{"compound": "tausonite (strontium titanate)", "method": "r²SCAN+U", "net moment [μB/atom]": 0.0}
{"compound": "Ti3C2As", "space_group": "P63/mmc", "method": "r2SCAN meta-GGA", "elongation of the equilibrium shape": 1.01, "flatness of the equilibrium shape": 1, "share of the equilibrium shape on its main form of face [%]": 42.7, "mean surface energy of the equilibrium shape [J/m²]": 1.80, "formation energy of a 5 nm particle [eV per atom]": -0.831, "sphericity of the equilibrium shape": 0.91}
{"compound": "YNiAl4Ge2", "space_group": "R-3m", "method": "DFT (PBEsol)", "calculated band gap [eV]": 0.0}
{"compound": "Sn16Zn15NbAs24N8", "space_group": "P1", "method": "r2SCAN meta-GGA", "volume [Å³/atom]": 22}
{"compound": "(112)-oriented Zn5Cu2Ru surface", "space_group": "I4/mmm", "method": "r2SCAN meta-GGA", "work function [eV]": 4.5}
{"compound": "InZn3Ni6", "space_group": "P21/m", "method": "DFT (PBEsol)", "shear modulus [GPa]": 64, "Young's modulus [GPa]": 171}
{"compound": "(103)-oriented Ir2Nb2Ca surface", "space_group": "I4/mmm", "method": "r²SCAN+rVV10", "work function [eV]": 3.5}
{"compound": "ordered HgSe0.25S0.75", "space_group": "P-43m", "method": "r²SCAN+rVV10", "elongation of the equilibrium shape": 1, "flatness of the equilibrium shape": 1, "share of the equilibrium shape on its main form of face [%]": 51, "mean surface energy of the equilibrium shape [J/m²]": 0.31, "formation energy of a 5 nm particle [eV per atom]": -0.140, "sphericity of the equilibrium shape": 0.943}
{"compound": "NiSrGe2", "space_group": "Cmcm", "method": "r2SCAN meta-GGA", "energy of formation [eV/atom]": -0.5}
{"compound": "fct iron platinum", "method": "the RPA on formation and cohesion (on r²SCAN's orbitals)", "formation energy by the RPA [eV per atom]": -0.36, "cohesive energy by the RPA [eV per atom]": 5.26, "expt.": "formation enthalpy = -45.9 kJ/mol (give or take 0.02)"}
{"compound": "TaHfC2", "space_group": "I41/amd", "method": "r2SCAN meta-GGA", "bulk modulus [GPa]": 293}
{"compound": "Al16LuBa7O32", "space_group": "P1", "method": "r2SCAN meta-GGA", "remark": "the magnetic order is undecided", "largest atomic moment [μB]": 0.12, "magnetisation [T]": 0.01}